DFT results

HSEsol run on scandium orthoaluminate (space group R3c, rhombohedral), +3% biaxial strain in the (0001) plane, other dimensions held finished: calculated band gap = 6.30 eV
PBE+D3 run on Li2SnN2 (space group P-3m1, trigonal), +1.5% uniaxial strain along [0001], other dimensions held finished: calculated band gap = 1.64 eV
DFT-PBE run on Hf3GeO8 (space group P-4m2) finished: E_form = -2.91 eV atom⁻¹
DFT-PBE run on LaSc2SbO6 (space group R32, rhombohedral) finished: electron effective mass = 0.50 m_0
DFT-PBE run on LaLuGeI2, freestanding sheet, +2.4% biaxial strain in its plane finished: electron effective mass = 0.28 m_0
DFT-PBEsol run on Ba2TiNbS6 (space group P-3m1, trigonal) finished: average volume per atom = 22.4 Å^3/atom
DFT (LDA) run on ordered In0.25Ga0.75Se0.25S0.75 (space group P3m1, trigonal), -0.8% biaxial strain in the (0001) plane finished: elastic strain energy = 1.203 meV per atom, average in-plane normal stress (+ tensile, − compressive) = -1.044 GPa
MEAM (force field) run on L10 CoNi (space group P4/mmm) (remark: without LO-TO splitting) finished: maximum zone-center phonon frequency (no LO-TO splitting) = 308 cm⁻¹
DFT-PBE run on ordered Ta0.5Nb0.5As0.5P0.5 (space group Imm2, orthorhombic) finished: distance from phosphorus to the furthest atom in its first coordination sphere = 2.571 Å
PBE+D3(BJ) run on ordered Hf0.75Zr0.25S2 (space group P2/m, monoclinic), on the lattice of Hf3TiS8 finished: average distance from each atom to its closest neighbor = 2.528 Å, avg. NN distance at the Zr site (6 neighbors) = 2.539 Å
PET-MAD-S 1.6 (machine-learned potential) run on RuZr2NbN4 (space group Cmmm, orthorhombic) finished: polycrystalline shear modulus in the Voigt-Reuss-Hill approximation = 70.29 GPa, E_VRH = 193.0 GPa
DFT-PBEsol run on IrCo (space group R-3m, rhombohedral), +1% biaxial strain in the (0001) plane finished: cell parameter a = 2.661 Å, unit-cell edge length c = 12.36 Å, density ρ = 16.51 g/cm^3, average distance from each atom to its closest neighbor = 2.569 Å, smallest first-neighbour distance of iridium = 2.569 Å, distance from iridium to the furthest atom in its first coordination sphere = 2.661 Å
rev-vdW-DF2 run on ZnPb4SSe4 (space group I4mm) finished: calculated band gap = 0.28 eV
DFT-r2SCAN run on La3FeAl2O9 (space group P4/mmm) finished: net spin moment = 0.16 μB per atom
DFT-r2SCAN run on Ba2RuMnO6 (space group C2/m) finished: maximum local spin moment = 4.140 Bohr magnetons
B3LYP run on AgHV2O6 (space group R3, rhombohedral) finished: calculated smallest valence-to-conduction band gap at the same k-point = 2.445 eV
DFT-PBEsol run on vanadium(III) nitride (space group Fm-3m, cubic), at 9 GPa finished: N(E_F) = 0.813 states/eV per atom, average Fermi velocity = 4.698 10⁵ m/s
revPBE+D3(BJ) run on Cs2FCl (space group R-3m, rhombohedral) finished: average volume per atom = 35.8 Å^3/atom
BLYP run on 2H-gallium(III) antimonide finished: lowest zone-center optical phonon frequency (negative if imaginary) = 36.29 cm⁻¹
DFT-PBEsol run on Sc2In2Al3N7 (space group R3m), +3% biaxial strain in the (0001) plane finished: hole effective mass (harmonic mean over directions) = 0.632 m_0, elastic strain energy = 27.64 meV per atom, average in-plane normal stress (+ tensile, − compressive) = 13.74 GPa
rSCAN run on AgPt2SbO4 (space group Immm, orthorhombic) finished: average DOS within approximately ±0.2 eV of the Fermi level = 0.758 states/eV per atom
DFT-PBE run on bismuth oxyselenide (space group I4/mmm, tetragonal) (remark: without LO-TO splitting) finished: maximum zone-center phonon frequency (no LO-TO splitting) = 417 cm⁻¹
DFT-PBE run on Fe3Pt2Pd3 (space group P-4m2, tetragonal), on the lattice of Fe3Pt2Ni3 finished: average DOS within approximately ±0.2 eV of the Fermi level = 0.867 states/eV per atom, DOS spin polarization near E_F = -39.82 %, maximum local spin moment = 2.841 Bohr magnetons
PBEsol+D3(BJ) run on rocksalt silver monochloride, +1% biaxial strain in the (001) plane finished: calculated band gap = 0.89 eV; vs lab value: unstrained AgCl (Fm-3m): band gap = 3.2 eV (indirect)
DFT-PBE run on Ga4Al2P5As (space group Cm, monoclinic) finished: hole effective mass (harmonic mean over directions) = 0.292 m_0
PET-OMat-S (machine-learned potential) run on orthorhombic zinc germanium dinitride (space group Pna21, orthorhombic), +1.5% biaxial strain in the (001) plane finished: average volume per atom = 12.0 Å^3/atom; vs lab value: unstrained ZnGeN2 (Pna21): volume = 11.40 Å³/atom (diffraction)
DFT-PBE run on Sr2HfTiO6 (space group P4/m), +0.75% biaxial strain in the (001) plane finished: electron effective mass = 0.71 m_0
rev-vdW-DF2 run on cadmium dichloride (space group R-3m, rhombohedral), +1.5% shear strain between [1-100] and [0001] finished: elastic strain energy = 0.124 meV per atom, stress in shear = 0.098 GPa
MS2 run on ordered Ge0.5Si2.5N4 (space group Pm, monoclinic), -2% biaxial strain in the (010) plane finished: hole effective mass (harmonic mean over directions) = 1.021 m_0
DFT-PBEsol run on Al3P2As (space group P3m1, trigonal) finished: elastic modulus C13 = 43.68 GPa, elastic modulus C33 = 157.6 GPa, elastic modulus C44 = 38.34 GPa
WC run on ordered Mg0.25Cd0.25Zn0.5S (space group P3m1, trigonal) finished: average volume per atom = 21.8 Å^3/atom
MACE-MPA-0 (machine-learned potential) run on Fe7Mo (space group Im-3m) finished: average volume per atom = 12.2 Å^3/atom